First-principles data

formula; space group; system; functional; remark; result; measured
YCuSnSeS2; Cmcm; free holes; r2SCAN with spin–orbit coupling; The undoped crystal's own electrons and holes change the coefficient by 10 μV/K or more up to 10¹⁸ per cm³ at 900 K, and the second set's often at heavier doping and lower temperature too. Those values hang on the gap, and on giving electrons and holes the same relaxation time. r2SCAN usually makes a gap too narrow. HSE06 gives these bands a gap of 1.69 eV; "thermoelectric power (TEP) at 300 K with doping of 1e+18 per cubic centimetre 638 μV K⁻¹; thermoelectric power (TEP) at 300 K with doping of 1e+19 per cubic centimetre 441 μV K⁻¹; thermoelectric power (TEP) at 300 K with doping of 1e+20 per cubic centimetre 249 μV K⁻¹; thermoelectric power (TEP) at 300 K with doping of 1e+21 per cubic centimetre 70 μV K⁻¹"; -
Ca2ZnN2; I4/mmm; -; DFT (r2SCAN); -; "temperature coefficient of the band gap at 300 K -0.19 meV/K; zero-point motion correction to the bandgap -192 meV; band-gap renormalisation ΔE_g at T = 300 K -217 meV; E_g(300 K) − E_g(0 K) -25 meV; mean optical dielectric constant 5.70"; -
LaBN2; P-1; -; DFT (r2SCAN); -; maximum polar LO phonon wavenumber 1277 cm⁻¹; -
Ca2VO3(AsO4); Cm; -; DFT (r2SCAN); -; "As–O nearest-neighbor distance 1.67 Å; V–O nearest-neighbor distance 1.69 Å; Ca–O nearest-neighbor distance 2.33 Å"; -
sodium triniobate; Pmmn; -; DFT (r2SCAN); -; "average on-site force constant of Na 34 N/m; average on-site force constant of Nb 583 N/m; average on-site force constant of O 237 N/m"; -
Y3ScO6; R-3; -; DFT (r2SCAN); -; "O rms displacement ⟨u²⟩^(1/2) per Cartesian component at 0 K 5.5 pm; O rms displacement ⟨u²⟩^(1/2) per Cartesian component at 300 K 7.7 pm; Sc rms displacement ⟨u²⟩^(1/2) per Cartesian component at 0 K 4.0 pm; Sc rms displacement ⟨u²⟩^(1/2) per Cartesian component at 300 K 6.6 pm; Y rms displacement ⟨u²⟩^(1/2) per Cartesian component at 0 K 3.4 pm; Y rms displacement ⟨u²⟩^(1/2) per Cartesian component at 300 K 6.4 pm"; -
farringtonite-type cobalt orthophosphate; -; 600 K; r2SCAN+U; -; "lattice thermal conductivity along the a axis 2.5 W/(m·K); lattice thermal conductivity κ_l in the b direction 1.6 W/(m·K); κ_L along c 2.3 W/(m·K)"; -
K2Pb2O3; I213; -; DFT (r2SCAN); -; volume 21.6 Å3/atom; volume 21.31 Å³/atom (diffraction)
ZnGa2Se2S2; C2; free holes; r2SCAN with spin–orbit coupling; -; largest ratio of power factor to scattering time at 300 K with a thermopower of at least 100 μV/K in magnitude 12 ×10¹⁰ W/(m K² s); -
SrBiSe2F; P4/nmm; -; r2SCAN+rVV10; "has imaginary modes; without LO-TO splitting"; highest-frequency Γ mode without LO–TO splitting 317 cm⁻¹; -
LiDyS2; R-3m; -; DFT (r2SCAN); -; mean polar LO phonon energy 43 meV; -
PbZnF6; R-3; free holes; r2SCAN with spin–orbit coupling; -; "thermoelectric power (TEP) at 900 K with doping of 1e+18 per cubic centimetre 846 μV K⁻¹; thermoelectric power (TEP) at 900 K with doping of 1e+19 per cubic centimetre 648 μV K⁻¹; thermoelectric power (TEP) at 900 K with doping of 1e+20 per cubic centimetre 449 μV K⁻¹; thermoelectric power (TEP) at 900 K with doping of 1e+21 per cubic centimetre 249 μV K⁻¹"; -
wurtzite zinc(II) oxide; P63mc; -; r2SCAN with spin–orbit coupling; The undoped crystal's own electrons and holes change the coefficient by 10 μV/K or more up to 10¹⁸ per cm³ at 900 K, and the second set's often at heavier doping and lower temperature too. Those values hang on the gap, and on giving electrons and holes the same relaxation time. r2SCAN usually makes a gap too narrow. HSE06 gives these bands a gap of 2.52 eV; "intrinsic σ/τ along the a axis at 900 K 0.0046 ×10¹⁸ per Ω m s; intrinsic electrical conductivity in the c direction divided by the relaxation time at 900 K 0.0046 ×10¹⁸ per Ω m s"; -
sulvanite-type copper tantalum selenide; -; free holes; HSE06 with spin–orbit coupling; -; largest ratio of power factor to scattering time at 300 K with a thermopower of at least 100 μV/K in magnitude 12 ×10¹⁰ W/(m K² s); -
BaLaGaO4; P212121; -; DFT (r2SCAN); signs depend on the cell's orientation; SHG tensor component d14 -0.72 pm/V; -
perovskite thulium cobaltite; -; 300 K; r2SCAN+U; -; "κ_ph 11 W/(m·K); lattice thermal conductivity without isotope scattering 11 W/(m·K); lattice thermal conductivity κ_L for 100 nm grains 6.2 W/(m·K); phonon thermal diffusivity D_ph 3.5 mm²/s; ρc_v 3.09 MJ/(m³ K); heat-capacity-weighted mean anharmonic linewidth relative to frequency (%) 1.3"; -